Computed values

Within HSE06, Au3CoCa2 (C2/m) is found to have a calculated band gap of 0.00 eV. SnZnCl6 (P312) was studied in HSE06, where its calculated band gap equals 2.58 eV. Within HSE06+D3(BJ), Bi2OTe2 (P4/nmm) (at 2 GPa) is found to have a calculated band gap of 0.93 eV. Within RS-DDH, CH3SiNO (Pnma) (-2% biaxial strain parallel to (001)) is found to have a calculated band gap of 9.22 eV. HfS5 (Cmcm) (at the lattice parameters of TiS5) was studied in rev-vdW-DF2, where its calculated band gap equals 0.00 eV. 1T-TaS2 (P-3m1) (-2.25% strain along [11-20], no Poisson relaxation) was studied in HSE06+D3(BJ), where its calculated band gap equals 0.00 eV. Within rVV10, C30H12O4 (P-1) (at 8 GPa) is found to have a calculated band gap of 0.96 eV. Measurements on C30H12O4 (P-1) find an optical gap of 2.2 eV (film, UV-vis absorption onset). Ag3AsS4 (Pmn2_1) (under +4.5% shear between [100] and [010]) was studied in HSE06, where its calculated band gap equals 1.70 eV. NbNaCs2OF5 (I4mm) (+1% strain along [110], no Poisson relaxation) was studied in PBEsol+DMFT, where its calculated band gap equals 1.12 eV. ZnMg2Se2Te (I-4m2) was studied in HSE06, where its calculated band gap equals 2.50 eV. NbKO3 (Amm2) was studied in HSE06, where its calculated band gap equals 3.31 eV. Pb4Mg2Se5Te (P-3m1) (on the lattice of Pb4Cd2Se5Te) was studied in HSE06, where its calculated band gap equals 0.92 eV. chalcopyrite-type CuPN2 (-2.4% axial strain in the [001] direction) was studied in DD-PBE0, where its calculated band gap equals 3.17 eV. Pt2ZrSe4Te2 (Cm) was studied in rev-vdW-DF2, where its calculated band gap equals 0.00 eV. Ti2PdNiSi4 (Pm) (-1.2% uniaxial strain along [010]) was studied in r2SCAN+rVV10, where its calculated band gap equals 0.00 eV. Within PBEsol, Hf3ScC2Se2 (P3m1) is found to have a calculated band gap of 0.00 eV.